r2SCAN+D3(BJ) gives TaMo3S8 (P-6m2) (+4.5% uniaxial deformation along [0001], cell otherwise fixed) a DOS within ~0.4 eV of EF of 0.165 states/eV per atom, a strain energy per atom of 4.819 meV per atom and an axial stress under uniaxial loading (tensile positive) of 1.612 GPa.

PBE gives rock-salt HfC (Fm-3m) a Voigt-Reuss-Hill Poisson ratio ν_VRH of 0.189, a longitudinal sound speed in the polycrystalline material of 6.230 km/s, a transverse wave speed cT in a polycrystalline solid of 3.860 km/s and a ΘD (elastic) of 546.3 K. As measured, it has a Poisson's ratio of 0.17 (rock salt) and a Debye temperature of 549 K (calorimetric, per gram-atom of alloy, low-temperature heat capacity).

LDA predicts that ScAl2As3 (P-6m2) (in the ScAl2P3 lattice) has a DOS within ~0.2 eV of EF of 0.235 states/eV per atom.

PET-OMat-S (machine-learned potential) gives lead palladium oxide (Imma) (+1.5% [001] uniaxial strain) a cell volume per atom of 15.9 Å³ per atom. Experiment gives unstrained PbPdO2 (Imma) a volume of 15.05 Å³/atom (diffraction).

PBE predicts that La2YAl3O9 (P-3m1) has a me* of 0.55 m_e.

MS2 gives cubic spinel V2AlO4 a DOS within ~0.4 eV of EF of 0.592 states/eV per atom.

PBE gives Pb3ZrTi2O9 (P4mm) a cell volume per atom of 14.4 Å³ per atom.

PBEsol predicts that Pb3Sn2TiO9 (Pm) ((001) plane strained biaxially by -0.8%) has a theoretical lowest direct bandgap of 2.158 eV.

PW91 predicts that lead(II) chloride (Fm-3m) (+1.5% [110] uniaxial strain) has a theoretical E_gap of 3.37 eV. Experiment gives unstrained PbCl2 (orthorhombic, Pnma) a band gap of 4.86 eV (5 K, from n=1 and n=2 excitons, assumed hydrogenic, exciton series).

PBEsol predicts that ZnCdAl (P4mm) has a theoretical E_gap of 0.00 eV.

RPBE predicts that Ga2B2N3P (Cm) (in the Al2B2N3P lattice) has a theoretical E_gap of 1.44 eV.

WC predicts that Sr3HfTi2O9 (P-3m1) has a theoretical lowest direct bandgap of 2.459 eV.

PBEsol gives Mg14AlGa (Amm2) a formation energy per atom of -0.01 eV atom⁻¹.

RPBE predicts that La2WMoN6 (Pmm2) (+2.4% uniaxial strain along [010]) has a theoretical E_gap of 0.00 eV.

PBE gives yttrium niobate (Cmmm) (6 GPa) a hole eff. mass (directional harmonic avg.) of 2.248 m_e.

PBEsol gives Ta4CN (P312) (+0.8% biaxial strain in the (11-20) plane) a theoretical E_gap of 0.00 eV.